First-principles data

hexagonal SrNiO₃, uniaxial strain ∥ [11̄00]: +3%, transverse dimensions constant; HISS; calculated band gap: 3.8 eV
hexagonal WC, uniaxially strained by +3% along [112̄0]; DFT (PBEsol); calculated band gap: 0.0 eV [experiment: unstrained WC (P-6m2): band gap 0 eV (a metal, no gap)]
monoclinic Fe₂InGa₃Se₈ (space group C2), collinear AFM, moments changing sign from one (001) plane to the next; HSE06 hybrid DFT; calculated band gap: 1.6 eV
tausonite (SrTiO₃), shear strain of +1.5% between the [001] and [110] directions; SOGGA11-X; calculated band gap: 5.5 eV [experiment: unstrained SrTiO3 (cubic perovskite, Pm-3m): band gap 3.2 eV]
orthorhombic VTi₂NbO₈ (space group Cmm2), constrained to the VHf₂NbO₈ lattice; r2SCAN meta-GGA; calculated band gap: 0.0 eV
monoclinic CsTaAs₂O₈ (space group C2/m), (010) in-plane biaxial strain of -1%; LC-ωPBE; calculated band gap: 10.7 eV
tetragonal CuAl₃As₂S₂ (space group P4̄m2), constrained to the CuAl₃As₂Se₂ lattice; DD-RSH-CAM; calculated band gap: 2.2 eV
cubic LiZrPdAl (space group F4̄3m); DFT-LDA; calculated band gap: 0.9 eV
Sc4CoCu3 (space group P4/mmm), -3.6% biaxial strain in the (001) plane; r2SCAN meta-GGA; calculated band gap: 0.0 eV
trigonal TlNiAlF₆ (space group P312), +3.6% equibiaxial strain in (0001), other strain components zero; HSE06 hybrid DFT (remark: doubtful: two programs disagree under PBEsol); calculated band gap: 5.9 eV
monoclinic Fe₇Ni₃ (space group C2/m), uniaxial strain ∥ [001]: +2%, transverse dimensions constant; HSE06 hybrid DFT; calculated band gap: 0.0 eV
monoclinic Sn₂Ge₅Se₃Te₄ (space group Cm); HSE06 hybrid DFT; calculated band gap: 0.2 eV
monoclinic C₁₁H₇N (space group P2₁); HSE06+D3(BJ); calculated band gap: 3.4 eV
monoclinic Ag₂HgSnSe₂Te₂ (space group C2); HSE06 hybrid DFT; calculated band gap: 0.4 eV
CH3Cl3Sn (space group Pnma), +1.2% shear strain between [001] and [010]; HSE06+D3(BJ); calculated band gap: 5.1 eV
rhombohedral Rb₃KIn₄Bi₄H₄ (space group R3m); r2SCAN+rVV10; calculated band gap: 0.2 eV
tetragonal BaZnPb₆ (space group P4/mmm); HSE06 hybrid DFT; calculated band gap: 0.0 eV
triclinic Ba₂MnN₃ (space group P1̄), constrained to the Ca₂MnN₃ lattice; WC; calculated band gap: 0.0 eV
tetragonal LaAgAuGa₂ (space group P4/nmm), constrained to the LaRhAuGa₂ lattice; HSEsol; calculated band gap: 0.0 eV
orthorhombic C₈O₄Te₂ (space group Pnnm); r2SCAN+D3(BJ); calculated band gap: 0.9 eV
monoclinic Sn₃O₄ (space group P2₁/c), uniaxially strained by -0.75% along [001]; AK13; calculated band gap: 2.5 eV [experiment: Sn3O4 (P21/c): band gap 2.61 eV (nanostructure, diffuse reflectance)]
trigonal In₂Al₄P₅Sb (space group P3m1), (101̄0) in-plane biaxial strain of +0.5%; N12-SX; calculated band gap: 1.0 eV
Cd3ZnS3Te (space group P3m1), at 3 GPa; r2SCAN0; calculated band gap: 1.6 eV
wurtzite GaP (space group P63mc), at 6 GPa; DD-RSH-CAM; calculated band gap: 2.2 eV [experiment: GaP (P63mc): band gap 2.19 eV (nanostructure, film, 10 K, photoluminescence excitation)]